Calculated properties

Calculations on Sn4SiGe3 in R3m (+1.5% uniaxial strain along [0001], other dimensions held) with optB88-vdW yield a DOS near EF (about ±0.2 eV) of 0.115 states/eV per atom.
Calculations on GeSi5 in P-3m1 (+1% uniaxial strain along [0001]) with Tersoff (force field) yield a strain energy of 1.038 meV atom⁻¹ and a uniaxial normal stress (compression negative) of 1.628 GPa.
Calculations on enargite-type copper selenophosphate (-1% biaxial strain in the (001) plane) with HSE06 yield a computed direct band gap of 1.192 eV. In experiments on unstrained Cu3PSe4 (Pmn21), the band gap is 1.4 eV (powder, 295 K, diffuse reflectance).
Calculations on F8InNa5 in #166 (started as R-3m) with PET-MAD-S 1.6 (machine-learned potential) yield a volume per atom of 14.7 Å³ per atom.
Calculations on Pb3MgSe4 in R-3m (-0.75% uniaxial strain along [1-100]) with r2SCAN yield a unit-cell parameter a of 4.210 Å, a length of lattice vector c of 42.21 Å, a theoretical density of 7.360 g/cm^3, an average nearest-neighbour interatomic distance of 2.962 Å, a minimum first-shell distance around Pb of 3.049 Å and a maximum first-shell Pb–neighbour separation r_max of 3.093 Å.
Calculations on ClNPd2 in #187 with rev-vdW-DF2 yield a heat of formation of 0.67 eV atom⁻¹.
With r2SCAN+rVV10, we obtain for rhodium germanide in #186 (remark: doubtful: it includes the strain energy of another functional's geometry) a heat of formation of 0.05 eV atom⁻¹. As measured, RhGe (Pnma) has a formation enthalpy of -113.8 kJ/mol (direct synthesis calorimetry).
With SevenNet-0 (machine-learned potential), we obtain for CuPt2Zr in #139 a Voigt–Reuss–Hill shear modulus of 37.45 GPa, a Young's modulus (Voigt–Reuss–Hill average) of 105.8 GPa, an elastic stiffness coefficient c11 of 224.1 GPa, an elastic stiffness coefficient c12 of 197.8 GPa, an elastic stiffness coefficient c13 of 173.8 GPa and an elastic stiffness coefficient c33 of 287.7 GPa.
With PBEsol, we obtain for FeSnY in #129 (on the lattice of YFeGe) a DOS near EF (about ±0.2 eV) of 1.015 states/eV per atom, a spin polarization near the Fermi level of -37.51 % and a largest single-site spin moment (m_max) of 0.475 μB.
With GFN1-xTB (tight binding), we obtain for AlGaIn6N8 in #156 (-1.2% biaxial strain in the (0001) plane) a volume per atom of 15.8 Å³ per atom.
With vdW-DF-cx, we obtain for IrNaS2 in #164 a ΘD (elastic) of 319.6 K.
Calculations on LuO6SbZr in #149 with r2SCAN yield an elastic stiffness coefficient c33 of 181.1 GPa, an elastic stiffness coefficient c44 of 91.12 GPa, a Poisson's ratio (Voigt–Reuss–Hill average) of 0.289, a polycrystalline longitudinal sound velocity of 6.245 km s⁻¹, a polycrystalline shear wave velocity of 3.401 km s⁻¹ and a ΘD (elastic) of 480.4 K.
With PET-OMat-S (machine-learned potential), we obtain for As2BeSi in #38 a Voigt–Reuss–Hill shear modulus of 48.60 GPa, a Young's modulus (Voigt–Reuss–Hill average) of 119.1 GPa, a Poisson's ratio (Voigt–Reuss–Hill average) of 0.225, a polycrystalline longitudinal sound velocity of 5.857 km s⁻¹, a polycrystalline shear wave velocity of 3.489 km s⁻¹ and a ΘD (elastic) of 427.7 K.
With PBEsol, we obtain for rutile lead dioxide a reflectance (589 nm) of 20.90 %, an index of refraction n for 589 nm light of 2.489, an absorption index k at 589 nm of 0.644, an index of refraction n for 193 nm light of 2.095 and an absorption index k at 193 nm of 0.817. When PbO2 (P42/mnm) is measured, the refractive index is 2.23 (at 589 nm).
Calculations on BGaIn2NP3 in #1 with PBEsol yield a computed band gap of 0.21 eV.
Calculations on Ge2Si3Sn2 in #160 (-1.6% biaxial strain in the (0001) plane) with BEEF-vdW yield a volume per atom of 25.2 Å³ per atom.
Calculations on C18H14O2Se2 in #2 (at 4 GPa) with HSE06+D3(BJ) yield a computed band gap of 0.84 eV.
With r2SCAN, we obtain for GaLa2Te in #123 a DOS near EF (about ±0.2 eV) of 0.791 states/eV per atom, a mean Fermi velocity ⟨vF⟩ of 3.463 10⁵ m/s, a Voigt–Reuss–Hill shear modulus of 19.75 GPa, a Young's modulus (Voigt–Reuss–Hill average) of 52.71 GPa, an energy difference ΔE with respect to the Cmcm phase of 68.75 meV atom⁻¹ and a Poisson's ratio (Voigt–Reuss–Hill average) of 0.335.
Calculations on Co2Pt3 in #65 with BEEF-vdW yield a total magnetic moment per atom of 1.02 μ_B/atom.
With r2SCAN+SOC, we obtain for InIr2Sc in #225 a DOS near EF (about ±0.2 eV) of 0.179 states/eV per atom.
With rSCAN, we obtain for Au4Ca5Ga in #123 (remark: doubtful: it includes the strain energy of another functional's geometry) a heat of formation of -0.74 eV atom⁻¹.
Calculations on CoGeW in #62 with MACE-MPA-0 (machine-learned potential) yield a wavenumber of the lowest-lying optical phonon at the Brillouin zone centre (negative if imaginary) of 63.77 cm⁻¹.
Calculations on Cr5Ir in #123 (at 4 GPa) with PBEsol (remark: doubtful: the average over energy may be far from the value at the Fermi level itself, and can even change the other way) yield a DOS near EF (about ±0.2 eV) of 1.014 states/eV per atom.
Calculations on AlCo2Sn2 in #164 (+2% biaxial strain in the (10-10) plane, other dimensions held) with MGGAC yield a DOS near EF (about ±0.2 eV) of 0.347 states/eV per atom.
With r2SCAN, we obtain for Sc3Se2S2 in C2/m (+1% uniaxial strain along [010]) a volume per atom of 22.4 Å³ per atom.
Calculations on VMoFe in P4/nmm with PBEsol yield a theoretical density of 8.611 g/cm^3, an average nearest-neighbour interatomic distance of 2.540 Å, a unit-cell parameter a of 2.994 Å, a length of lattice vector c of 8.720 Å and an avg. NN distance at the Mo site (8 neighbors) of 2.641 Å.
With r2SCAN, we obtain for Rh3SnTa12 in #202 a theoretical density of 15.49 g/cm^3, an average nearest-neighbour interatomic distance of 2.649 Å, a unit-cell parameter a of 10.37 Å and an avg. NN distance at the Sn site (12 neighbors) of 2.942 Å.
Calculations on CoFeGeRe in #216 with PBEsol yield a heat of formation of 0.16 eV atom⁻¹.
With GFN1-xTB (tight binding), we obtain for HgCu8 in I4/mmm a volume per atom of 14.9 Å³ per atom.
With WC, we obtain for CrF6Li2Na in #148 (on the lattice of NaLi2MoF6) a computed band gap of 2.44 eV.
Calculations on Au4NiY in #216 with LDA yield a computed band gap of 0.00 eV.
With PBEsol, we obtain for ScYO3 in R-3 a computed direct band gap of 4.366 eV.